Computed values

Crystal; Space group; Case; Theory; Remark; Result; experimental value
MnP-type NiSi; #62; +1.2% uniaxial strain parallel to [001]; PBE; without LO-TO splitting; highest-frequency Γ mode without LO–TO splitting 399 1/cm; NiSi (Pnma): highest zone-centre phonon = 398 cm⁻¹ (film, Raman scattering at room temperature)
Bi2Te2S; -; 2D slab; PBE+rVV10L; -; calculated smallest valence-to-conduction band gap at the same k-point 1.178 eV; -